| Compound | Space group | Case | Theory | Result | experiment |
|---|---|---|---|---|---|
| NiAs-type baria | P6₃/mmc, no. 194 | -2.4% (112̄0) biaxial strain | DFT-HSE06 | length of lattice vector a 3.735 Å; lattice parameter c 6.435 Å; crystal density 6.404 g/cm^3; mean nearest-neighbour (NN) spacing 2.669 Å; minimum first-shell distance around Ba 2.669 Å; longest Ba–neighbour distance in the first coordination sphere 2.732 Å | unstrained BaO (Fm-3m): density 5.992 g/cm³ |
| Pb₃CdSeTe₃ | Cm, no. 8 | under an applied pressure of 4 GPa | DFT-HSE06 | length of lattice vector a 14.40 Å; lattice parameter b 4.356 Å; lattice parameter c 7.575 Å; crystal density 8.472 g/cm^3; mean nearest-neighbour (NN) spacing 2.990 Å; minimum first-shell distance around Cd 2.871 Å | - |
| Sn2NiF6 | Cmce | - | PBE+U | length of lattice vector a 16.93 Å; lattice parameter b 5.750 Å; lattice parameter c 5.741 Å | - |
| double perovskite Ba₂ZnMoO₆ | - | - | DFT-PBEsol | length of lattice vector a 8.065 Å; crystal density 6.736 g/cm^3; mean nearest-neighbour (NN) spacing 2.127 Å | a = 8.103 Å |
| SrPtP6 | C2/m | - | DFT-r2SCAN | length of lattice vector a 8.329 Å; lattice parameter b 8.031 Å; lattice parameter c 6.212 Å; crystal density 4.468 g/cm^3; mean nearest-neighbour (NN) spacing 2.358 Å; β (conventional cell) 123.1 degrees | - |
| Cs₄PtO₄ | C2/m, no. 12 | -3% (001) biaxial strain | DFT-r2SCAN | length of lattice vector a 9.980 Å; lattice parameter b 6.512 Å; lattice parameter c 6.763 Å; crystal density 6.225 g/cm^3; mean nearest-neighbour (NN) spacing 2.373 Å; minimum first-shell distance around O 1.943 Å | - |
| Pb7STe6 | R-3m | - | DFT-r2SCAN | length of lattice vector a 4.564 Å; lattice parameter c 78.17 Å; crystal density 7.944 g/cm^3; mean nearest-neighbour (NN) spacing 3.212 Å | - |
| Cd3HgTe4 | Pm-3m | - | DFT-r2SCAN | length of lattice vector a 6.086 Å; crystal density 7.721 g/cm^3; mean nearest-neighbour (NN) spacing 3.043 Å | - |
| L12 Mn₃Ge | - | - | DFT-r2SCAN | length of lattice vector a 3.783 Å; crystal density 7.281 g/cm^3; mean nearest-neighbour (NN) spacing 2.675 Å | a = 3.802 Å (powder, X-ray Rietveld refinement) |
| CdAl2SnO6 | P-3m1 | -1% biaxial strain in the (0001) plane | r2SCAN+D3(BJ) | length of lattice vector a 3.124 Å; lattice parameter c 13.67 Å; crystal density 5.476 g/cm^3; mean nearest-neighbour (NN) spacing 1.899 Å; minimum first-shell distance around Al 1.693 Å; longest Al–neighbour distance in the first coordination sphere 1.873 Å | - |
| InCuAl₂O₄ | P6̄m2, no. 187 | uniaxial strain ε = -0.75% along [112̄0] | DFT-PBEsol | length of lattice vector a 2.879 Å; lattice parameter c 12.09 Å; crystal density 5.698 g/cm^3; mean nearest-neighbour (NN) spacing 1.935 Å; minimum first-shell distance around Al 1.913 Å; longest Al–neighbour distance in the first coordination sphere 1.928 Å | - |
| MoP₂ (molybdenum diphosphide) | Cmc2₁, no. 36 | uniaxial strain ε = -0.75% along [100] | DFT-r2SCAN | length of lattice vector a 3.139 Å; lattice parameter b 11.21 Å; lattice parameter c 5.012 Å; crystal density 5.948 g/cm^3; mean nearest-neighbour (NN) spacing 2.266 Å; minimum first-shell distance around P 2.161 Å | MoP2 (Cmc21): a = 3.145, b = 11.184, c = 4.984 Å (X-ray powder diffraction, on the paper's own axes) |